DFT results

Q: What does MACE-MPA-0 (machine-learned potential) give for zinc telluride (ZnTe) (P63mc, no. 186)?
A: The volume is 29.9 Å³/atom.
When ZnTe (F-43m) is measured, the volume is 28.22 Å³/atom (diffraction).

Task: estimate the GGA-PBE result for Co3Pd (Imm2, no. 44).
Answer: theoretical band gap 0.00 eV

Q: What does r2SCAN+D3(BJ) give for a substitutional In impurity at the Mo site (site 1 of 2) in ordered W0.25Mo0.75Se2 (P-6m2, no. 187) (substituted fraction x = 1/9)?
A: The lattice constant a is 3.339 Å, the lattice constant c is 26.01 Å, the mean distance from the doped site to its 6 nearest neighbours is 2.727 Å and the change in volume per atom is 2.159 %.

Task: estimate the GGA-PBEsol result for a Pb6S5Se(010) slab (C2/m, no. 12) (film thickness 18.9 Å).
Answer: theoretical band gap 0.00 eV